Computed values

Task: estimate the DFT (r2SCAN) result for the (101) surface plane of TiWAl2 in I4/mmm.
Answer: work function Φ 3.87 eV

Q: What does DFT (r2SCAN) give for the (151) surface plane of YSnGe in Cmcm?
A: The work function Φ is 3.60 eV.

Task: estimate the DFT (r2SCAN) result for the (102) surface plane of ThOs2P2 in P4/nmm.
Answer: work function Φ 4.22 eV

Task: estimate the DFT (r2SCAN) result for the (101) surface plane of BaRhPdInPb in P4/nmm.
Answer: work function Φ 2.84 eV

Q: What does r2SCAN+rVV10 give for the (001) surface plane of Ba3NiScSiO4 in P4/nmm (no spin)?
A: The work function Φ is 1.33 eV.

Task: estimate the DFT (r2SCAN) result for the (010) surface plane of HfZrPd2Au4 in P2/c.
Answer: work function Φ 4.53 eV

Task: estimate the DFT (r2SCAN) result for the (116) surface plane of MgAu3 in I4/mmm.
Answer: work function Φ 4.64 eV

Task: estimate the DFT (r2SCAN) result for the (100) surface of ZrW2 in Fd-3m.
Answer: work function Φ 3.94 eV

Task: estimate the DFT (r2SCAN) result for the (10-10) surface plane of Mg2Ni3Pt in P6_3/mmc.
Answer: work function Φ 3.61 eV

Q: What does DFT (r2SCAN) give for the (11-23) surface plane of Zr5N6 in P6_3/mmc?
A: The work function Φ is 2.79 eV.

Q: What does DFT (r2SCAN) give for the (01-13) surface of Ti9O2N4 in P-3c1?
A: The work function Φ is 3.16 eV.

Q: What does DFT (r2SCAN) give for the (10-11) surface plane of TiTaN2 in P6_3/mmc?
A: The work function Φ is 3.43 eV.

Q: What does DFT (r2SCAN) give for the (0001) surface plane of KHf2N3 in P6_3/mmc?
A: The work function Φ is 1.67 eV.

Task: estimate the DFT (r2SCAN) result for the (310) surface of MgHf4N5 in I4/m.
Answer: work function Φ 1.94 eV

Task: estimate the vdW-DF-cx result for the (0001) surface plane of NbSe2 in P6_3/mmc.
Answer: work function Φ 5.69 eV
Measurements on NbSe2 (P63/mmc) find a work function of 5.9 eV.

Task: estimate the DFT (PBEsol) result for the (0001) surface plane of Mg2Zr in P-3m1.
Answer: work function Φ 3.96 eV

Q: What does DFT (r2SCAN) give for the (112) surface plane of Y3Pd5 in Cmcm?
A: The work function Φ is 3.32 eV.

Task: estimate the DFT (r2SCAN) result for the (131) surface plane of Hf3NiPt2 in Cmcm (no spin).
Answer: work function Φ 4.11 eV

Task: estimate the DFT (r2SCAN) result for the (3-1-21) surface plane of Ti6Ru7Be in R-3.
Answer: work function Φ 4.00 eV

Task: estimate the DFT (r2SCAN) result for the (10-11) surface plane of AlB2-type HfB2 in P6/mmm.
Answer: work function Φ 4.28 eV
Experiment gives HfB2 (P6/mmm) a work function of 3.85 eV.

Q: What does DFT (r2SCAN) give for the (11-20) surface plane of Hf5As4 in P6_3/mcm?
A: The work function Φ is 4.14 eV.

Q: What does r2SCAN+rVV10 give for the (210) surface of Hf2Zr4AgHg in Pmmm?
A: The work function Φ is 3.80 eV.

Task: estimate the DFT (r2SCAN) result for the (010) surface of Lu2Hf3 in Cmme.
Answer: work function Φ 2.85 eV

Q: What does DFT (r2SCAN) give for the (01-12) surface plane of Ta9N4 in R-3m?
A: The work function Φ is 3.81 eV.

Task: estimate the DFT (r2SCAN) result for the (100) surface plane of ScHfN2 in I4_1/amd.
Answer: work function Φ 1.82 eV

Task: estimate the DFT (r2SCAN) result for the (331) surface plane of Ru2AlSi in Fm-3m.
Answer: work function Φ 4.57 eV

Q: What does DFT (r2SCAN) give for the (100) surface of TaNb in Cmmm?
A: The work function Φ is 4.08 eV.

Task: estimate the DFT (r2SCAN) result for the (201) surface of VIr4Be3 in Pmmn.
Answer: work function Φ 4.65 eV

Q: What does DFT (r2SCAN) give for the (201) surface of LiThCu4 in Cmmm?
A: The work function Φ is 3.30 eV.

Task: estimate the DFT (r2SCAN) result for the (001) surface of Pa4N5Te3 in I4/mmm.
Answer: work function Φ 6.04 eV

Q: What does DFT (r2SCAN) give for the (10-17) surface of Sc2GeAs in R-3m?
A: The work function Φ is 3.90 eV.

Q: What does DFT (r2SCAN) give for the (111) surface plane of ThFeGe2 in P2_1/m?
A: The work function Φ is 3.99 eV.